Simulation summary

sphalerite ZnTe; GW (G0W0@PBEsol); calculated band gap 2.24 eV; vs experimental value: band gap = 2.2 eV (cubic, 298 K)
Ba2ZrSnO6 [Fm-3m], -1% biaxial strain in the (001) plane; GGA-PBE; calculated band gap 3.82 eV; vs experimental value: unstrained BaZr0.5Sn0.5O3 (alloy, Pm-3m): band gap = 4.2 eV (UV-vis diffuse reflectance at room temperature)